Calculated properties

PBE+D3(BJ) run on Pt₃SeS₅ (R3), freestanding sheet, 1 ML finished: ΔE_f = -0.3 eV per atom
PET-MAD-S 1.6 (machine-learned potential) run on TiNbSi₄ (F222) finished: ΔE_f = -0.5 eV per atom
r²SCAN run on YPt₅ (P6/mmm) (remark: doubtful: it includes the strain energy of another functional's geometry) finished: ΔE_f = -0.7 eV per atom
PET-OMat-S (machine-learned potential) run on YSc₃AlInN₆ (Pmm2) finished: ΔE_f = -1.3 eV per atom
AM05 run on Hf₈B₃NO₄ (R-3m) (remark: doubtful: it includes the strain energy of another functional's geometry) finished: ΔE_f = -1.8 eV per atom
PBEsol run on Pb4TeS3 (Pm-3m) finished: ΔE_f = -0.4 eV per atom
SevenNet-0 (machine-learned potential) run on InGaScAlO₆ (Cm) finished: ΔE_f = -2.5 eV per atom
PBE run on Li2CdSnS4 (Pmn21) (remark: doubtful: it includes the strain energy of another functional's geometry) finished: ΔE_f = -0.9 eV per atom
LDA run on Cs₂ZrPAs (Immm) (remark: doubtful: it includes the strain energy of another functional's geometry) finished: ΔE_f = -0.3 eV per atom
revPBE run on CsCl-type LiAg finished: ΔE_f = -0.2 eV per atom
MACE-MPA-0 (machine-learned potential) run on Ba₄Ti₃SnO₁₂ (R3m) finished: ΔE_f = -3.0 eV per atom
PET-MAD-S 1.6 (machine-learned potential) run on Hf3Ti2MoN6 (P-62m) finished: ΔE_f = -1.7 eV per atom
r²SCAN run on wurtzite-derived ZnSiN₂ (remark: doubtful: it includes the strain energy of another functional's geometry) finished: ΔE_f = -1.0 eV per atom
PET-OMat-S (machine-learned potential) run on Ni₂Cu₅ (C2/m) finished: ΔE_f = 0.0 eV per atom
vdW-DF-cx run on AgSiF₆ (P-1), freestanding sheet, 1 ML finished: ΔE_f = -2.3 eV per atom
revPBE run on Ti₂TaVSi₈ (C222) (remark: doubtful: it includes the strain energy of another functional's geometry) finished: ΔE_f = -0.5 eV per atom
PBE+D3(BJ)-ATM run on Ti₄HfRuC₂N₄ (C2) finished: ΔE_f = -1.2 eV per atom
rev-vdW-DF2 run on SnMgTiTe₄ (R3m), freestanding sheet, 1 ML (remark: doubtful: it includes the strain energy of another functional's geometry) finished: ΔE_f = -0.4 eV per atom
PBEsol run on Mn₃Co (Pm-3m) (remark: doubtful) finished: ΔE_f = 0.0 eV per atom
PBE+D3(BJ) run on ZrS₃ (P2₁/m) finished: ΔE_f = -1.4 eV per atom [expt.: formation enthalpy -619.8 kJ/mol (powder, assessed value from Chemical Thermodynamics of Zirconium)]
PBEsol run on W3GeSi5 (Cm) finished: ΔE_f = -0.4 eV per atom
PBEsol run on Cs₂SiF₆ (Fm-3m) finished: ΔE_f = -3.2 eV per atom [expt.: formation enthalpy -2801 kJ/mol, or -3.226 eV/atom (298 K)]
PET-OMat-S (machine-learned potential) run on zinc-blende GaSb finished: ΔE_f = -0.1 eV per atom [expt.: formation enthalpy -41.8 kJ/mol, or -0.217 eV/atom (298 K)]
MACE-MPA-0 (machine-learned potential) run on Ga2AlN3 (Cm) finished: ΔE_f = -0.8 eV per atom